{"compound": "tetragonal GaAlN₂", "space_group": "P4̄m2, No. 115", "method": "mBJ", "theoretical min. direct gap [eV]": 3.831}
{"compound": "tetragonal TiPtAu", "space_group": "P4/nmm, No. 129", "method": "r2SCAN", "electronic density of states near the Fermi level (within about 0.2 eV) [states/eV per atom]": 0.395}
{"compound": "cubic NbNi₂In", "space_group": "Fm3̄m, No. 225", "method": "PET-OMat-S (machine-learned potential)", "lowest optical phonon frequency at Γ (imaginary shown as negative) [1/cm]": 128.7}
{"compound": "trigonal CsZnInF₆", "space_group": "P312, No. 149", "method": "PBEsol", "cell volume per atom [Å³ per atom]": 19.1}
{"compound": "tetragonal CoCu₂SiSe₄", "space_group": "I4̄2m, No. 121", "method": "r2SCAN", "remark": "not the ground state", "crystal density [g/cm3]": 5.300, "average nearest-neighbor distance ⟨d_NN⟩ [Å]": 2.348, "lattice parameter along the a axis [Å]": 5.495, "unit-cell parameter c [Å]": 11.00, "average of the 4 shortest interatomic distances from the Co site [Å]": 2.429, "lab value": "CoCu2SiSe4 (orthorhombic, Pmn21): density 5.32 g/cm³ (calculated from X-ray cell)"}
{"compound": "BiSI", "space_group": "P21/m", "system": "on the lattice of BiSBr", "method": "MACE-MPA-0+D3(BJ) (machine-learned potential)", "lowest optical phonon frequency at Γ (imaginary shown as negative) [1/cm]": 51.29}
{"compound": "CsF2", "space_group": "I4/mmm", "method": "r2SCAN+SOC", "cell volume per atom [Å³ per atom]": 21.1}
{"compound": "monoclinic SnGe₃Se₃Te", "space_group": "Pm, No. 6", "system": "-2.4% (001) biaxial strain, out-of-plane dimension fixed", "method": "r2SCAN+rVV10", "average nearest-neighbor distance ⟨d_NN⟩ [Å]": 2.616, "distance from germanium to the closest atom in its first coordination shell [Å]": 2.542, "longest Ge–neighbour distance in the first coordination sphere [Å]": 2.761}
{"compound": "cubic Ca₂Ge", "space_group": "Fm3̄m, No. 225", "system": "+0.75% biaxial strain parallel to (001)", "method": "PET-OMat-S (machine-learned potential)", "cell volume per atom [Å³ per atom]": 31.6, "lab value": "unstrained Ca2Ge (P63mc): volume 31.39 Å³/atom (diffraction)"}
{"compound": "orthorhombic Fe₉Zn₂Cd", "space_group": "Cmmm, No. 65", "method": "PET-OMat-S (machine-learned potential)", "elastic Debye temperature θ_D [K]": 489.5}
{"compound": "trigonal WMoS₃Te", "space_group": "P3m1, No. 156", "system": "keeping the WVS₃Te lattice", "method": "r2SCAN+D3(BJ)", "remark": "without LO-TO splitting", "highest Γ-point phonon frequency [1/cm]": 454}
{"compound": "Heusler MnIr₂Al", "method": "HSE06", "cell volume per atom [Å³ per atom]": 13.8}
{"compound": "tetragonal CsRbCaH₄", "space_group": "I4mm, No. 107", "system": "applied [100]–[001] shear of +1.5%", "method": "PBEsol", "static ε_r": 9.5}
{"compound": "trigonal Cd₃Hg₃S₄Se₂", "space_group": "P3m1, No. 156", "method": "HSE06", "m_e* [m_0]": 0.08}
{"compound": "rhombohedral In₂Al₃AsP₄", "space_group": "R3m, No. 160", "method": "r2SCAN+SOC", "E_form [eV/atom]": -0.56}
{"compound": "Sn2S3Se", "space_group": "C2/m", "method": "r2SCAN+D3(BJ)", "E_form [eV/atom]": -0.55}
{"compound": "orthorhombic In₂Ga₃As₂Sb₃", "space_group": "Imm2, No. 44", "method": "AK13", "theoretical bandgap energy [eV]": 0.32}
{"compound": "monoclinic Li₆YLuBi₄", "space_group": "C2/m, No. 12", "method": "BLYP", "cell volume per atom [Å³ per atom]": 23.7}
{"compound": "tetragonal ZrTiZnGa", "space_group": "I4̄m2, No. 119", "method": "r2SCAN+SOC", "cell volume per atom [Å³ per atom]": 16.9}
{"compound": "SrHg2Ge2", "space_group": "I4/mmm", "method": "HSE06", "electronic density of states near the Fermi level (within about 0.2 eV) [states/eV per atom]": 0.254}
{"compound": "trigonal SrCaCd₂Sn₂", "space_group": "P3m1, No. 156", "system": "keeping the SrCaZn₂Sn₂ lattice", "method": "PBEsol", "remark": "without LO-TO splitting", "highest Γ-point phonon frequency [1/cm]": 203}
{"compound": "tetragonal Co₄Si", "space_group": "I4/m, No. 87", "method": "PBEsol+DMFT", "largest persistent d-electron local moment in the paramagnet [Bohr magnetons]": 0.478, "largest instantaneous d-shell magnetic moment [Bohr magnetons]": 1.501, "quasi-particle mass in units of the bare band mass": 1.814}
{"compound": "orthorhombic Ga₆NP₅", "space_group": "Pmm2, No. 25", "method": "GW (G0W0@r2SCAN)", "theoretical bandgap energy [eV]": 1.01}
{"compound": "cubic HfPdCuGa", "space_group": "F4̄3m, No. 216", "method": "HSE06", "theoretical bandgap energy [eV]": 0.00}
{"compound": "orthorhombic TaNb₃Sn₂", "space_group": "Amm2, No. 38", "method": "PBEsol", "elastic Debye temperature θ_D [K]": 363.3}
{"compound": "tetragonal Ta₈Co₃Si", "space_group": "P422, No. 89", "method": "HSE06", "cell volume per atom [Å³ per atom]": 15.5}
{"compound": "monoclinic Mg₄S₂SeTe", "space_group": "Cm, No. 8", "method": "MACE-MPA-0 (machine-learned potential)", "lowest optical phonon frequency at Γ (imaginary shown as negative) [1/cm]": 53.02}
{"compound": "orthorhombic MgTa₂Se₆", "space_group": "Imm2, No. 44", "method": "r2SCAN", "E_form [eV/atom]": -0.76}
{"compound": "BeCu2SnSe3S", "space_group": "P1", "method": "PBEsol", "remark": "doubtful: the gap is so narrow that the bands may be inverted", "m_e* [m_0]": 0.06}
{"compound": "AuAsO4", "space_group": "I-4", "method": "PBEsol", "static ε_r": 7.3}
{"compound": "tetragonal Ba₂Ga", "space_group": "I4/mmm, No. 139", "method": "PBEsol", "E_form [eV/atom]": -0.29}
{"compound": "Ta3Nb3Pt2", "space_group": "Pmm2", "method": "HSE06", "cell volume per atom [Å³ per atom]": 17.1}